Simulation summary

evGW0@PBEsol run on Al4TeSeS2 [R3m], at 2 GPa finished: calculated band gap Eg = 1.1 eV
rMS-RPBEl run on NbMoCN [R3m], at 5 GPa finished: volume = 11 Å^3/atom
r2SCAN run on calcium titanate-type MgAl2O4, +1.5% uniaxial deformation along [100] (remark: without LO-TO splitting) finished: highest optical phonon frequency at Γ = 807 cm-1; vs measured: unstrained MgAl2O4 (cubic spinel, Fd-3m): highest zone-centre phonon = 782 cm⁻¹ (single crystal, Raman spectroscopy)
r2SCAN run on Ga5PN3Sb [Imm2] finished: enthalpy of formation = -0.2 eV per atom
r2SCAN run on Sr2InO4 [I4/mmm] finished: lowest ω_opt(Γ) (< 0 if imaginary) = 61.72 cm-1
LDA run on stannite Cu2ZnSiTe4 [I-42m] finished: volume = 25 Å^3/atom
rigid-ion Morse (force field) run on rock-salt SrO [Fm-3m], +2.25% uniaxial strain along [001] finished: volume = 17 Å^3/atom; vs measured: unstrained SrO (Fm-3m): volume = 17.18 Å³/atom (diffraction)
PBEsol run on alpha-Ge3N4, (11-20)-plane biaxial strain: +3.6%, cell clamped out of plane finished: static k value = 11; vs measured: Ge3N4 (amorphous): static permittivity = 8 (film, vapor deposited, average over growth temperatures)
PET-OMAD-S (machine-learned potential) run on ZrMo2N [P4/nmm] finished: enthalpy of formation = -0.9 eV per atom
r2SCAN run on Ba2ZrNbO6 [Fm-3m], at 2 GPa finished: resistivity ρ at 300 K = 16 μΩ cm
r2SCAN run on Sc4PAsBi2 [P2/m], external pressure of 0.5 GPa finished: lowest ω_opt(Γ) (< 0 if imaginary) = 71.78 cm-1
LDA run on Hf2Zr2Se3S2Te3 [Pm] finished: volume = 25 Å^3/atom
r2SCAN run on AlPOTe2Se [P1] (remark: doubtful) finished: ε∞ (isotropic average) = 6.095, isotropically averaged refractive index n(λ → ∞) = 2.469
mTASK run on RaPbWO6 [P312] finished: calculated smallest direct gap = 2.113 eV
PBEsol+D3(BJ) run on Bi2O2BrI [P4mm] (remark: doubtful: it relaxed to a cell whose proportions differ from the given one's by over 8%) finished: K0 = 56 GPa
PBEsol+DMFT run on ordered Ta0.5Nb0.5 [Cmmm] finished: largest paramagnetic-state d-shell local moment at long times = 0.107 Bohr magnetons, largest instantaneous d-shell magnetic moment = 1.733 Bohr magnetons, quasiparticle mass enhancement = 1.058
SCAN+rVV10 run on CsBrF2 [Pnnm], external pressure of 2 GPa finished: calculated smallest direct gap = 3.959 eV
HSE06 run on ScHf5 [P-62m] finished: enthalpy of formation = 0.0 eV per atom
BEEF-vdW run on AgScO2 [P63/mmc] finished: enthalpy of formation = -2.4 eV per atom
PBEsol run on Ba2YSbO6 [R-3], in the Ba2BiSbO6 lattice finished: calculated smallest direct gap = 3.435 eV
PBEsol+D3(BJ) run on SrLa2Cu [P4mm], on the lattice of SrLa2Ag finished: N(E) within ~0.2 eV of EF = 1.117 states/eV per atom, avg. Fermi velocity vF = 2.729 10⁵ m/s
HSE06 run on Sc3HfZr2P6 [C2/m] finished: N(E) within ~0.4 eV of EF = 0.302 states/eV per atom
HSE06 run on Fe2GaV [Fm-3m] finished: calculated band gap Eg = 1.1 eV
r2SCAN run on Sr2AlO3H [I4mm], -3% biaxial strain parallel to (110) finished: strain perpendicular to the (110) plane = 1.062 %